Computed values

DFT-r2SCAN run on Mn₂Mo₃Pt₂Ni₃ (P4/mmm, #123), biaxial ε∥ = +1%, (110) plane (remark: doubtful: the cell isn't fully relaxed) finished: volume = 14 Å³ per atom
DFT-r2SCAN run on Hf2BAs (Cmcm) finished: formation energy = -0.8 eV per atom
GW (G0W0 from r2SCAN) run on BaCu₂Se₂ (Pnma, #62), biaxial ε∥ = +3%, (001) plane finished: calculated smallest direct gap = 1.124 eV, median energy of the optical transitions = 4.458 eV [experiment: unstrained BaCu2Se2 (Pnma): band gap 1.8 eV (powder, 295 K, diffuse reflectance)]
DFT-HSE06 run on VTe (Cmcm, #63), biaxial ε∥ = -2%, (001) plane finished: net magnetic moment = 0.0 μB per atom